Computed values

At the HISS level, Zr3Pd4In2 (space group #164) (at 9 GPa) shows a calculated bandgap of 0.0 eV.
At the HSE12 level, Cr3Si-type V3Ge (+2.25% shear strain between [001] and [110]) shows a calculated bandgap of 0.0 eV. Experiment gives unstrained V3Ge (Pm-3n) a band gap of 0 eV (a metal, no gap).
According to HSE06 hybrid DFT, K3SeO4F (space group I4/mcm) has a calculated bandgap of 6.2 eV.
At the MS-PBEl level, Ba2Fe2O5 (space group P4/mmm) (spins parallel) shows a calculated bandgap of 0.0 eV.